elemental tin (space group P4/nmm) (ε = +2% along [001], all other strain components zero) was studied in WC, where its computed band gap equals 0.00 eV. Experiment gives unstrained Sn (α, Fd-3m) a band gap of 0.0 eV (0 K). Zr$_{2}$SnSiO$_{8}$ (space group Cmm2) was studied in SevenNet-0+D3(BJ) (machine-learned potential), where its energy of formation equals -2.73 eV per atom. Within GGA-PBE, Ca$_{3}$AsSb (space group Pmm2) (+2% biaxial strain in (001), no Poisson relaxation) is found to have a lowest optical phonon at the zone centre (negative if imaginary) of 69.60 cm⁻¹. Within GGA-PBEsol, MoCo2Ni (space group Pmm2) is found to have a density of states within about 0.2 eV of the Fermi level of 1.214 states/eV per atom, a mean Fermi velocity of 2.391 10⁵ m/s, a spin polarisation near the Fermi level of -22.58 % and a largest spin moment on one atom of 1.296 μB. An isolated sheet of PtSnSe$_{4}$ was studied in SCAN, where its electron affinity equals 4.65 eV. Within r2SCAN meta-GGA, CaMg2Bi2 (space group P-3m1) is found to have a bulk modulus of 39 GPa. Experimentally, CaMg2Bi2 (P-3m1) has a bulk modulus of 37 GPa (synchrotron XRD in a diamond anvil cell). An isolated sheet of hafnium(IV) telluride (+3% equibiaxial in-plane strain) was studied in PW91 (remark: doubtful: the gap is so narrow that the bands may be crossed or inverted), where its computed band gap equals 0.07 eV. WC-type NbN (space group P-6m2) was studied in GGA-PBE, where its density of states within about 0.2 eV of the Fermi level equals 0.114 states/eV per atom, its shear modulus (Hill average) equals 208.5 GPa, its Young's modulus (Hill average) equals 511.3 GPa, its elastic constant C11 equals 559.2 GPa, its elastic constant C12 equals 205.3 GPa and its elastic constant C13 equals 131.6 GPa. Measurements on NbN (hexagonal epsilon-NbN, P63/mmc) find a shear modulus of 200.5 GPa (ceramic, 300 K, ultrasonic interferometry). Measurements on NbN (hexagonal) find a Young's modulus of 480 GPa. Within PBE+D3(BJ), W$_{3}$NbSe$_{5}$Te$_{3}$ (space group Cm) (biaxial ε$_{∥}$ = +3%, (100) plane) is found to have a volume of 22.7 Å³ per atom. Within CHGNet 0.3.0 (machine-learned potential), a sheet of PbS is found to have a mean in-plane Young's modulus of the sheet of 17.07 N/m. ordered InP$_{0.5}$As$_{0.5}$ (space group P-4m2) (uniaxially strained by +3% along [001]) was studied in GGA-PBEsol, where its mean transverse strain equals -0.993 %. Within PET-OMat-S (machine-learned potential), Ga$_{2}$Co$_{3}$Mn$_{3}$ (space group P-4m2) is found to have a bulk modulus of 120 GPa. Within GGA-PBE, BaBPF$_{10}$ (space group P-62m) (biaxial ε$_{∥}$ = +0.5%, (0001) plane) is found to have a volume of 15.6 Å³ per atom. chalcopyrite ZnSnP2 (space group I-42d) was studied in r2SCAN meta-GGA, where its volume equals 22.6 Å³ per atom. Within PET-MAD-S 1.6 (machine-learned potential), B2 AlIr (space group Pm-3m) (remark: without LO-TO splitting) is found to have a top optical phonon of 281 cm⁻¹. MoWNb$_{2}$S$_{8}$ (space group P-6m2) (uniaxially strained by +0.5% along [11-20]) was studied in rev-vdW-DF2, where its mean transverse strain equals -0.085 %. VZnSrO$_{4}$ (space group I4mm) was studied in BLYP, where its density of states within about 0.2 eV of the Fermi level equals 0.503 states/eV per atom, its spin polarisation near the Fermi level equals 78.68 % and its largest spin moment on one atom equals 0.673 μB. Within SevenNet-l3i5 (machine-learned potential), TiNbSr$_{2}$O$_{6}$ (space group I4/m) (remark: without LO-TO splitting) is found to have a top optical phonon of 708 cm⁻¹. Within GGA-PBEsol, CuInW2O8 (space group C2/c) (-0.5% biaxial strain in the (001) plane) is found to have a longest distance from Cu to its first shell of neighbours of 2.294 Å and a strain normal to the (001) plane of 0.380 %. Within GGA-PBE, NbSn$_{2}$ScO$_{6}$ (space group P4/mmm) (remark: doubtful: it includes the strain energy of another functional's geometry) is found to have an energy of formation of -2.15 eV per atom. Within GGA-PBE, Sn$_{2}$LaNaO$_{6}$ (space group Imm2) (under 12 GPa pressure) is found to have a computed smallest direct gap of 2.670 eV. Within r2SCAN meta-GGA, Hf$_{2}$LaNaO$_{6}$ (space group I-42m) (biaxial ε$_{∥}$ = -2%, (110) plane) (remark: doubtful) is found to have an energy relative to the unstrained cell of 14.05 meV/atom. Within PET-OMAD-S+D3(BJ) (machine-learned potential), GaScP$_{2}$ (space group P3m1) is found to have an energy of formation of -0.57 eV per atom. Within HSE06+D3(BJ), GeSi$_{6}$C$_{7}$ (space group R3m) (uniaxially strained by +0.5% along [11-20]) is found to have a computed band gap of 2.54 eV. Within GGA-PBEsol, Nb$_{2}$Zr$_{2}$HfN$_{5}$ (space group I4mm) (under 10 GPa pressure) is found to have a lattice constant a of 3.126 Å, a lattice constant c of 22.16 Å, a density of 9.456 g/cm³, a mean distance to the nearest neighbour of 2.194 Å, a shortest distance from Nb to its first shell of neighbours of 2.211 Å and a longest distance from Nb to its first shell of neighbours of 2.240 Å. Within GGA-PBEsol, Ni$_{5}$Co$_{3}$Si$_{3}$Ge (space group Pm) ([001], [100] shear strain component = +3.38%) is found to have a density of states within about 0.4 eV of the Fermi level of 0.630 states/eV per atom, an energy relative to the unstrained cell of 2.444 meV/atom and a shear stress of 2.191 GPa. GaBe (space group P-6m2) (under 8 GPa pressure) was studied in DFT-LDA, where its volume equals 11.6 Å³ per atom. Within GGA-PBE, cadmium metastannate (space group R32) is found to have an energy of formation of -1.38 eV per atom. Within GGA-PBE, FeCoNi2 (space group Pmm2) (+1% uniaxial strain along [001]) is found to have a net moment of 1.43 μB per atom. Cr4OTe3Cl4 (space group Pmm2) was studied in rev-vdW-DF2, where its volume equals 22.5 Å³ per atom. Within GGA-PBEsol, InSrPb$_{2}$O$_{6}$ (space group Fm-3m) is found to have an energy of formation of -0.88 eV per atom. Within GGA-PBEsol, ordered GeTe$_{0.5}$Se$_{0.5}$ (space group R3m) (biaxial ε$_{∥}$ = -1%, (0001) plane) is found to have a lattice constant a of 4.006 Å, a lattice constant c of 41.03 Å, a density of 6.149 g/cm³, a mean distance to the nearest neighbour of 2.734 Å, a shortest distance from Ge to its first shell of neighbours of 2.667 Å and a longest distance from Ge to its first shell of neighbours of 3.097 Å.